DFT results

formula & space group & system & method & remark & result & observed \\
\hline
hexagonal Sn3La5O & P63/mcm & Bi_Sn defect, 1 in 12 & LDA & doubtful: it includes the strain energy of another functional's geometry & ΔE_sub -0.60 eV & - \\
Zr2Nb2C3 & R-3m & (11-20) surface, 4.8 Å film & GGA-PBEsol & - & WF 3.50 eV & - \\
tetragonal Ga3InCu8Ti2Sc2 & I4/mmm & - & PET-OMat-S (machine-learned potential) & - & Voigt–Reuss–Hill shear modulus 20.35 GPa; E_VRH 56.83 GPa; highest zone-center phonon frequency of the computed cell 266.1 1/cm; mixing enthalpy with respect to P4/mmm ScTiCu4In2 and P4/mmm ScTiCu4Ga2 11.45 meV/atom; isotropic Poisson ratio (VRH) 0.396; isotropic aggregate VP 4.144 km/s & - \\
hexagonal In3PtIr2Mg3 & P-62m & N_i^{0} defect, 27-atom cell, from the pure elements & r²SCAN & - & formation energy E_f 1.13 eV & - \\
NbPt12Al3 & P4/mmm & In substituting for Al (site 2 of 2), 1 in 6 & r²SCAN & - & density of states N(E) averaged over approximately EF ± 0.4 eV 0.447 states/eV per atom & - \\
Sc2Ni2Si & Immm & (100) surface, 7.8 Å film & HSE & doubtful: it includes the strain energy of another functional's geometry & surface energy per unit area 1.85 J/m² & - \\
hexagonal InTi4GeN2 & P-6m2 & - & vdW-DF3-opt1 & doubtful: it includes the strain energy of another functional's geometry & ΔHf -1.32 eV atom⁻¹ & - \\
monoclinic WYN3 & C2/c & - & HSE & - & computed band gap 3.37 eV & - \\
hexagonal AlY6Sb2 & P-62m & (10-10)-oriented surface, 7.1 Å film & GGA-PBEsol & - & WF 3.17 eV & - \\
cubic SnGe4SiN8 & F-43m & Ge_N^{0} defect (next to 3 Ge and 1 Si), 28-atom cell, from the pure elements & SevenNet-0+D3(BJ) (machine-learned potential) & - & formation energy E_f 4.30 eV & - \\
tetragonal CuMoTi6 & I4/mmm & (100)-oriented surface, 6.4 Å film & GGA-PBEsol & - & density of states N(E) averaged over approximately EF ± 0.2 eV 1.296 states/eV per atom & - \\
tetragonal SnYMg2N & P4/mmm & Mg_Sn^{0} defect, 30-atom cell, from the pure elements & HSE & doubtful: it includes the strain energy of another functional's geometry & formation energy E_f 2.45 eV & - \\
monoclinic Ga2MnO4 & C2/m & (110)-oriented surface, 8.6 Å film & HSE & not the ground state & surface energy per unit area 0.90 J/m² & - \\
B20 NiSi & - & Cd_Si defect, 1 in 16 & LDA & - & density of states N(E) averaged over approximately EF ± 0.4 eV 0.343 states/eV per atom & - \\
double perovskite OsNiBa2O6 & - & La_Ba defect, 1 in 8 & GGA-PBEsol & - & density of states N(E) averaged over approximately EF ± 0.4 eV 0.464 states/eV per atom; DOS spin polarization near EF 41.43 %; total spin moment per cell 16.37 Bohr magnetons; maximum local spin moment 1.623 Bohr magnetons & - \\
hexagonal NiTiSc & P-62m & (10-10)-oriented surface, 3.6 Å film & r²SCAN & - & density of states N(E) averaged over approximately EF ± 0.2 eV 0.903 states/eV per atom; DOS spin polarization near EF 9.81 %; maximum local spin moment 1.071 Bohr magnetons & - \\
hexagonal GaSc4C2Sb & P-6m2 & - & r²SCAN & - & density of states N(E) averaged over approximately EF ± 0.4 eV 0.321 states/eV per atom & - \\
monoclinic NiCuCo3 & Cm & - & PBEsol+DMFT & - & largest persistent d-electron local moment in the paramagnet 1.081 Bohr magnetons; instantaneous d-shell moment (maximum over sites) 1.686 Bohr magnetons; quasi-particle mass in units of the bare band mass 2.849 & - \\
lithium niobate-type TiMgO3 & - & (11-20)-oriented surface, 10.1 Å film & r²SCAN & - & electron affinity χ 4.02 eV & - \\
orthorhombic MoV3 & Cmcm & (001)-oriented surface, 6.4 Å film & LDA & - & computed band gap 0.00 eV & - \\
hexagonal VTaB4 & P6/mmm & (11-20)-oriented surface, 9.1 Å film & GGA-PBEsol & - & WF 5.01 eV & - \\
trigonal HgO & P3221 & Be_Hg defect, 16.7% Be & GW (G0W0@r2SCAN) & - & computed maximum gap around the Fermi energy 2.681 eV; computed E_gap (HOMO-LUMO) 2.681 eV & undoped HgO (Pnma): band gap 2.19 eV (powder, photoconductivity) \\
L12 Rh3Ta & - & Pb_Ta defect, 1 in 8 & HSE & - & density of states N(E) averaged over approximately EF ± 0.4 eV 0.389 states/eV per atom & - \\
GaIn2Mg3Ca3 & - & thin film exposing the (10-10) face, about 14 Å thick (on the ordered crystal's own axes), with Sr for the outermost Ca & HISS & doubtful & density of states N(E) averaged over approximately EF ± 0.2 eV 0.455 states/eV per atom & - \\
triclinic In2NAs & P1 & F_i^{0} defect, 24-atom cell & r²SCAN & - & maximum host-atom displacement Δr_max 0.134 Å & - \\
tetragonal Al3NiMn2 & P4/mmm & - & HISS & - & computed band gap 0.00 eV & - \\
Cs3AuO & P63/mmc & neutral Cs vacancy, 30-atom cell, from the pure elements & SevenNet-0 (machine-learned potential) & - & formation energy E_f 1.21 eV & - \\
orthorhombic Pt3Mg & Cmmm & Cd_Mg defect, 1 in 8 & r²SCAN & - & density of states N(E) averaged over approximately EF ± 0.4 eV 0.642 states/eV per atom & - \\
MgZr2As2 & P4/mbm & - & r²SCAN & - & mean atomic volume 19.4 Å³ per atom & - \\
CsAlH2 & Cmcm & (100) surface, 14.8 Å film & HSE & - & E_vac − E_VBM 2.44 eV & - \\
tetragonal ScLa4Mg3 & P4/mmm & - & HSE12s & - & density of states N(E) averaged over approximately EF ± 0.2 eV 0.908 states/eV per atom & - \\
β-PbO2 & P42/mnm & Nb_Pb defect, 1 in 8 & r²SCAN & - & ΔE_sub -6.82 eV & - \\